Calculated properties

HSE06+D3 gives C10H12P2O4 (space group P-1) a theoretical electronic band gap of 4.90 eV.

DFT-PBEsol predicts that tetragonal CaTiO3 (uniaxial [001] strain of -1.5%) has a theoretical minimum vertical band gap of 2.318 eV. As measured, unstrained CaTiO3 (orthorhombic perovskite, Pnma) has a smallest direct gap of 3.5 eV (Gamma-Gamma, approximate).

G0W0+BSE gives Mg2GaAl3O8 (space group R3m) (ε_biax = +1.2% in the (10-10) plane) an index of refraction n at a wavelength of 589 nm accounting for electron-hole attraction of 1.773.

DFT-PBEsol predicts that Nb2Os3Sn2 (space group R3m) (uniaxial [0001] strain of -3%) has an E(ε) − E(0) of 14.12 meV atom⁻¹ and a uniaxial tensile stress (negative in compression) of -8.703 GPa.

vdW-DF3-opt1 gives Y4CdAuZn2 (space group Pmm2) (ε_biax = +2.25% in the (100) plane) a mean density of states in a window of roughly ±0.2 eV centred on EF of 0.923 states/eV per atom.

PET-MAD-S 1.6 (machine-learned potential) gives Ga5N2As2Sb (space group Cm) an E_f of -0.17 eV/atom.

hybrid DFT (HSE06) gives V2TiS4Se2 (space group P3m1) (at the lattice parameters of V2CrS4Se2) a largest single-site spin moment (m_max) of 1.130 Bohr magnetons.

hybrid DFT (HSE06) predicts that NaSrHfNbO6 (space group P42/mmc) has a ΔE vs. F-43m order of 7.028 meV atom⁻¹.

hybrid DFT (HSE06) predicts that Mg3Sb2O8 (space group Cmce) has a theoretical electronic band gap of 3.43 eV.

MGGAC gives TaMnIr2 (space group Pmmm) (remark: not the ground state) a total magnetic moment per atom of 0.01 μB per atom.

PET-OMat-S (machine-learned potential) gives YIn2AlN4 (space group C2/m) a compression modulus of 160 GPa.

PBEsol+SOC predicts that Mn4Co3Pd (space group P4/mmm) has a total magnetic moment per atom of 2.12 μB per atom.

hybrid DFT (HSE06) predicts that PbHg2ZnTe4 (space group P-4m2) has a cell volume per atom of 36.5 Å³ per atom.

DFT-PBEsol predicts that K4Na2PBi (space group P-6m2) (remark: doubtful: the gap is so narrow that the bands may be crossed or inverted) has a theoretical electronic band gap of 0.05 eV.

mBJ gives YbBiO4 (space group I41/amd) (on the lattice of YbVO4) an electron band mass of 0.35 m0.

DFT (r2SCAN) predicts that TiSn3O8 (space group Immm) (ε_biax = -2% in the (001) plane) has a cell volume per atom of 11.4 Å³ per atom.

DFT (LDA) gives YCrCo6 (space group P4/mmm) (remark: doubtful) a cell volume per atom of 11.3 Å³ per atom.

TM gives MgFePdPt (space group Pmm2) a total magnetic moment per atom of 0.88 μB per atom.

DFT (LDA) predicts that CdHg2S3 (space group Cc) has a cell volume per atom of 24.4 Å³ per atom.

DFT (r2SCAN) gives ordered Sn0.8Ge0.2Te (space group I4) (ε_biax = +3% in the (001) plane) a lattice strain Δd/d0 of the (001) planes of -0.044 %.

r2SCAN+D3(BJ) predicts that C30H18 (space group C2/c) (at 4 GPa) has a direction-averaged hole mass mh (harmonic mean) of 1.064 m0.

SCAN+rVV10 predicts that Ga2TeSe4 (space group I4/m) (uniaxial [001] strain of -1%) has a direction-averaged hole mass mh (harmonic mean) of 0.870 m0, an E(ε) − E(0) of 0.684 meV atom⁻¹ and a uniaxial tensile stress (negative in compression) of -0.962 GPa.

rVV10 gives C10H2I2O2S2 (space group P21/c) (pressurized to 4.5 GPa) a cell volume per atom of 13.3 Å³ per atom. Measurements on C10H2I2O2S2 (P21/c) at ambient pressure find a volume of 16.37 Å³/atom (93 K, diffraction).

PET-OMat-S (machine-learned potential) gives CrTi2HfN4 (space group Cmmm) (+1% uniaxial strain along [010]) an E(ε) − E(0) of 1.286 meV atom⁻¹ and a uniaxial tensile stress (negative in compression) of 4.128 GPa.